## gold in Fm-3m, uniaxially strained by -0.75% along [111]
r2SCAN meta-GGA results
lattice constant a: 4.124 Å
density: 18.66 g/cm³
mean distance to the nearest neighbour: 2.905 Å
shortest distance from Au to its first shell of neighbours: 2.905 Å
longest distance from Au to its first shell of neighbours: 2.927 Å
experiment: unstrained Au (fcc, Fm-3m): a = 4.078 Å (298 K); unstrained Au (native gold, Fm-3m): density 19.3 g/cm³

## Ag2Cu2TiTe4 in I-42m, +0.75% biaxial strain in the (001) plane
HSE06 hybrid DFT results
lattice constant a: 6.162 Å
lattice constant c: 12.95 Å
density: 6.087 g/cm³
mean distance to the nearest neighbour: 2.649 Å
shortest distance from Ti to its first shell of neighbours: 2.635 Å
longest distance from Ti to its first shell of neighbours: 2.635 Å

## Nb<sub>3</sub>Co<sub>2</sub>Cu in P-3m1, uniaxially strained by +1% along [11-20]
r2SCAN meta-GGA results
lattice constant a: 4.291 Å
lattice constant c: 5.328 Å
density: 8.934 g/cm³
mean distance to the nearest neighbour: 2.544 Å
shortest distance from Cu to its first shell of neighbours: 2.664 Å
longest distance from Cu to its first shell of neighbours: 2.883 Å

## AlBN<sub>2</sub> in R3m, at a pressure of 1.5 GPa
r2SCAN meta-GGA results
lattice constant a: 2.847 Å
lattice constant c: 13.95 Å
density: 3.349 g/cm³
mean distance to the nearest neighbour: 1.640 Å
shortest distance from Al to its first shell of neighbours: 1.798 Å
longest distance from Al to its first shell of neighbours: 1.869 Å

## SrCuGaN in P4/nmm
r2SCAN meta-GGA results
lattice constant a: 3.785 Å
lattice constant c: 9.581 Å
density: 5.684 g/cm³
mean distance to the nearest neighbour: 2.185 Å

## BeSe in P42/mnm, -1% uniaxial strain along [001]
r2SCAN meta-GGA results
lattice constant a: 6.290 Å
lattice constant c: 3.633 Å
density: 4.066 g/cm³
mean distance to the nearest neighbour: 2.206 Å
shortest distance from Se to its first shell of neighbours: 2.206 Å
longest distance from Se to its first shell of neighbours: 2.263 Å
experiment: unstrained BeSe (F-43m): density 4.32 g/cm³

## Ti<sub>3</sub>Mo<sub>2</sub>Si<sub>2</sub>C<sub>7</sub> in R3m, -1.5% (0001) biaxial strain
r2SCAN meta-GGA results
lattice constant a: 3.170 Å
lattice constant c: 57.96 Å
density: 4.700 g/cm³
mean distance to the nearest neighbour: 1.956 Å
shortest distance from Ti to its first shell of neighbours: 1.990 Å
longest distance from Ti to its first shell of neighbours: 2.104 Å

## MgCd<sub>3</sub>HgTe<sub>5</sub> in R3m
r2SCAN meta-GGA results
lattice constant a: 4.631 Å
lattice constant c: 56.56 Å
density: 5.692 g/cm³
mean distance to the nearest neighbour: 2.827 Å

## W<sub>5</sub>Ag in Cmmm
r2SCAN meta-GGA results
lattice constant a: 4.553 Å
lattice constant b: 9.329 Å
lattice constant c: 4.571 Å
density: 17.57 g/cm³
mean distance to the nearest neighbour: 2.721 Å
shortest distance from W to its first shell of neighbours: 2.677 Å

## V<sub>2</sub>IrC in R3m
r2SCAN meta-GGA results
lattice constant a: 2.835 Å
lattice constant c: 19.62 Å
density: 11.16 g/cm³
mean distance to the nearest neighbour: 2.160 Å

## AgRhSnS4 in Imma
r2SCAN meta-GGA results
lattice constant a: 7.309 Å
lattice constant b: 7.469 Å
lattice constant c: 10.41 Å
density: 5.350 g/cm³
mean distance to the nearest neighbour: 2.432 Å

## zincblende indium bismuthide
r2SCAN meta-GGA results
lattice constant a: 6.758 Å
density: 6.968 g/cm³
mean distance to the nearest neighbour: 2.926 Å
mean distance from Bi to its 4 nearest neighbours: 2.926 Å

## K<sub>2</sub>PtP<sub>2</sub> in Cmcm
HSE06 hybrid DFT results
lattice constant a: 6.362 Å
lattice constant b: 13.88 Å
lattice constant c: 6.107 Å
density: 4.129 g/cm³
mean distance to the nearest neighbour: 2.663 Å

## Ta<sub>2</sub>MoVC<sub>4</sub> in Pmm2
DFT (PBEsol) results
lattice constant a: 2.950 Å
lattice constant b: 5.603 Å
lattice constant c: 5.073 Å
density: 11.03 g/cm³
mean distance to the nearest neighbour: 2.171 Å

## Ga<sub>5</sub>Al<sub>2</sub>P<sub>3</sub>Sb<sub>4</sub> in R3m, -1.5% (0001) biaxial strain
r2SCAN meta-GGA results
lattice constant a: 4.080 Å
lattice constant c: 71.56 Å
density: 4.745 g/cm³
mean distance to the nearest neighbour: 2.466 Å
shortest distance from Ga to its first shell of neighbours: 2.366 Å
longest distance from Ga to its first shell of neighbours: 2.651 Å

## hexagonal-diamond germanium, uniaxially strained by -1% along [1-100]
r2SCAN meta-GGA results
lattice constant a: 3.968 Å
lattice constant c: 6.607 Å
density: 5.322 g/cm³
mean distance to the nearest neighbour: 2.440 Å
shortest distance from Ge to its first shell of neighbours: 2.440 Å
longest distance from Ge to its first shell of neighbours: 2.468 Å
experiment: Ge (P63/mmc): a = 3.986, c = 6.577 Å (nanostructure, synchrotron X-ray diffraction); unstrained Ge (diamond type, Fd-3m): density 5.35 g/cm³

## CuBS<sub>2</sub> in I-42d
r2SCAN meta-GGA results
lattice constant a: 4.987 Å
lattice constant c: 9.043 Å
density: 4.089 g/cm³
mean distance to the nearest neighbour: 2.027 Å
mean distance from Cu to its 4 nearest neighbours: 2.262 Å
experiment: a = 5.044, c = 8.947 Å (powder X-ray diffraction)

## Bi<sub>2</sub>GeO<sub>5</sub> in Cmc2<sub>1</sub>, +1% (001) biaxial strain
r2SCAN meta-GGA results
lattice constant a: 15.88 Å
lattice constant b: 5.574 Å
lattice constant c: 5.380 Å
density: 7.958 g/cm³
mean distance to the nearest neighbour: 1.956 Å
shortest distance from O to its first shell of neighbours: 1.735 Å
experiment: Bi2GeO5 (Cmc21): a = 15.667, b = 5.493, c = 5.376 Å (diffraction, on the paper's own axes)

## CrAu5 in Cmmm, -1.5% biaxial strain in the (001) plane
r2SCAN meta-GGA results
lattice constant a: 4.093 Å
lattice constant b: 12.12 Å
lattice constant c: 4.125 Å
density: 16.83 g/cm³
mean distance to the nearest neighbour: 2.850 Å
shortest distance from Cr to its first shell of neighbours: 2.845 Å

## MnFe2Al3 in P4/mmm, at 8 GPa
DFT (PBEsol) results
lattice constant a: 2.811 Å
lattice constant c: 8.627 Å
density: 6.030 g/cm³
mean distance to the nearest neighbour: 2.431 Å
shortest distance from Mn to its first shell of neighbours: 2.519 Å
longest distance from Mn to its first shell of neighbours: 2.908 Å

## Al<sub>5</sub>N<sub>4</sub>P in Imm2
r2SCAN meta-GGA results
lattice constant a: 3.228 Å
lattice constant b: 16.46 Å
lattice constant c: 4.500 Å
density: 3.081 g/cm³
mean distance to the nearest neighbour: 1.938 Å
mean distance from Al to its 2 nearest neighbours: 1.918 Å

## rock-salt NbC in Fm-3m, +1.5% uniaxial strain along [111]
DFT (PBEsol) results
lattice constant a: 4.460 Å
density: 7.855 g/cm³
mean distance to the nearest neighbour: 2.230 Å
shortest distance from Nb to its first shell of neighbours: 2.230 Å
longest distance from Nb to its first shell of neighbours: 2.230 Å
mean transverse strain: -0.402 %
experiment: unstrained NbC (Fm-3m): density 7.83 g/cm³; unstrained NbC (fcc, Fm-3m): a = 4.458 Å

## MnCr<sub>2</sub>Se<sub>4</sub> in P-1, -2% (001) biaxial strain
DFT (PBEsol) results
lattice constant a: 3.501 Å
lattice constant b: 6.109 Å
lattice constant c: 6.829 Å
density: 6.237 g/cm³
mean distance to the nearest neighbour: 2.477 Å
shortest distance from Mn to its first shell of neighbours: 2.542 Å

## HfSn<sub>3</sub>S<sub>3</sub>Se<sub>5</sub> in P3m1
r2SCAN+D3(BJ) results
lattice constant a: 3.750 Å
lattice constant c: 24.48 Å
density: 5.712 g/cm³
mean distance to the nearest neighbour: 2.636 Å
shortest distance from Sn to its first shell of neighbours: 2.599 Å
longest distance from Sn to its first shell of neighbours: 2.690 Å

## GaAlBAs<sub>3</sub> in P3m1, at a pressure of 10 GPa
r2SCAN meta-GGA results
lattice constant a: 3.674 Å
lattice constant c: 9.235 Å
density: 5.112 g/cm³
mean distance to the nearest neighbour: 2.206 Å
shortest distance from Al to its first shell of neighbours: 2.320 Å
longest distance from Al to its first shell of neighbours: 2.355 Å

## orthorhombic Ag<sub>3</sub>Sn, -2% (001) biaxial strain
r2SCAN meta-GGA results
lattice constant a: 4.725 Å
lattice constant b: 5.885 Å
lattice constant c: 5.343 Å
density: 9.888 g/cm³
mean distance to the nearest neighbour: 2.922 Å
shortest distance from Ag to its first shell of neighbours: 2.915 Å
experiment: Ag3Sn (Pmmn): a = 2.99, c = 4.81 Å (on the paper's own axes); unstrained Ag3Sn (Cu3Ti type (oP8), Pmmn): density 9.93 g/cm³

## trigonal selenium in P3<sub>1</sub>21
r2SCAN+D3(BJ) results
remark: doubtful: two programs disagree under rev-vdW-DF2
lattice constant a: 4.317 Å
experiment: a = 4.36, c = 4.95 Å (gray (hexagonal))

## AgGeSeS2 in C2/m
rVV10 results
lattice constant a: 13.29 Å
lattice constant b: 3.640 Å
lattice constant c: 9.852 Å
density: 4.515 g/cm³
mean distance to the nearest neighbour: 2.355 Å
β of the conventional cell: 92.98 °

## BaAu<sub>2</sub>P<sub>4</sub> in Fddd, +2% (010) biaxial strain
HSE06 hybrid DFT results
lattice constant a: 6.530 Å
lattice constant b: 8.888 Å
lattice constant c: 22.93 Å
density: 6.538 g/cm³
mean distance to the nearest neighbour: 2.419 Å
shortest distance from Au to its first shell of neighbours: 2.371 Å
experiment: BaAu2P4 (Fddd): a = 6.517, b = 8.867, c = 21.844 Å (293 K, diffraction, on the paper's own axes)

## ordered GaP<sub>0.25</sub>Sb<sub>0.75</sub> in Cm, -2.4% (001) biaxial strain
r2SCAN meta-GGA results
lattice constant a: 15.28 Å
lattice constant b: 4.103 Å
lattice constant c: 7.319 Å
density: 5.454 g/cm³
mean distance to the nearest neighbour: 2.491 Å
shortest distance from Ga to its first shell of neighbours: 2.398 Å

## ZrTaSe3Te in P3m1, at 4 GPa
r2SCAN+rVV10 results
lattice constant a: 3.538 Å
lattice constant c: 12.76 Å
density: 7.646 g/cm³
mean distance to the nearest neighbour: 2.656 Å
mean distance from the Ta site to its 6 nearest neighbours: 2.606 Å

## Hf<sub>3</sub>ZrN<sub>3</sub> in R3m
r2SCAN meta-GGA results
lattice constant a: 3.204 Å
lattice constant c: 31.65 Å
density: 11.84 g/cm³
mean distance to the nearest neighbour: 2.258 Å